Computed values

Li₅SbO₅ in No. 12
functional: HSE06
lattice constant a: 9.692 Å
lattice constant b: 3.998 Å
lattice constant c: 5.793 Å
density: 3.698 g/cm³
mean distance to the nearest neighbour: 1.963 Å
β of the conventional cell: 108.9 °
experimental value: a = 9.724, b = 3.984, c = 5.792 Å (powder neutron diffraction, on the paper's own axes)

Ga₇P₂As₅ in No. 119, substitutional bismuth impurity at the arsenic site (BiAs) (site 3 of 3), 1 out of 10
functional: r2SCAN
lattice constant a: 3.997 Å
lattice constant c: 39.55 Å
mean distance from the doped site to its 4 nearest neighbours: 2.631 Å
change in volume per atom: 2.540 %

YPtCuGa₂ in No. 129, substitutional gold impurity at the platinum site (AuPt), 1 out of 6
functional: r2SCAN
lattice constant a: 4.166 Å
lattice constant c: 10.27 Å
mean distance from the doped site to its 5 nearest neighbours: 2.615 Å
change in volume per atom: 0.308 %

Ga₆PAs₅ in No. 6, substitutional silicon impurity at the gallium site (SiGa) (site 3 of 6), 1 out of 12
functional: r2SCAN
lattice constant a: 6.912 Å
lattice constant b: 3.993 Å
lattice constant c: 9.725 Å
mean distance from the doped site to its 4 nearest neighbours: 2.372 Å
change in volume per atom: 0.266 %

RhNiGe in No. 216
functional: r2SCAN
lattice constant a: 5.560 Å
density: 9.052 g/cm³
mean distance to the nearest neighbour: 2.408 Å
mean distance from Ni to its 4 nearest neighbours: 2.408 Å

Hf₃ZrS₅Te₃ in No. 6, substitutional bismuth impurity at the tellurium site (BiTe) (next to 2 Hf and 1 Zr), 1 out of 6
functional: r²SCAN+D3(BJ)
lattice constant a: 6.411 Å
lattice constant b: 3.757 Å
lattice constant c: 12.79 Å
mean distance from the doped site to its 3 nearest neighbours: 3.081 Å
change in volume per atom: -0.127 %

Rh₂PdCu₉ in No. 123
functional: r2SCAN
lattice constant a: 3.652 Å
lattice constant c: 10.99 Å

Ba2SrMg in P4/mmm, Pb substituting for Mg, 1 in 8
functional: r2SCAN
lattice constant a: 4.379 Å
lattice constant c: 10.84 Å
mean distance from the doped site to its 8 nearest neighbours: 3.662 Å
change in volume per atom: -0.279 %

Ca₂GaAl₂ in No. 12
functional: r2SCAN
lattice constant a: 10.94 Å
lattice constant b: 4.480 Å
lattice constant c: 11.09 Å

Sc₄As₂SeS in No. 10, substitutional chlorine impurity at the sulfur site (ClS), 1 out of 4
functional: r2SCAN
lattice constant a: 6.635 Å
lattice constant b: 3.841 Å
lattice constant c: 6.648 Å
mean distance from the doped site to its 6 nearest neighbours: 2.870 Å
change in volume per atom: 0.850 %

FeAl₅ in No. 11
functional: r2SCAN
lattice constant a: 3.060 Å
lattice constant b: 8.275 Å
lattice constant c: 6.976 Å

Bi₄Si₃O₁₂ in No. 220, substitutional vanadium impurity at the silicon site, 1 out of 6
functional: r2SCAN
lattice constant a: 10.37 Å
mean distance from the doped site to its 4 nearest neighbours: 1.775 Å
change in volume per atom: 1.645 %